Ca2Pd3Ga (R-3m): calculated and measured properties

Lattice constant c. Calculations give 12.31 Å with r2SCAN. Experiment gives 12.3 Å (Y2Rh3Ge type, single crystal, 298 K, single-crystal X-ray diffraction).

Lattice constant a. Calculations give 5.626 Å with r2SCAN. In the lab it is 5.633 Å (single crystal, single-crystal X-ray diffraction).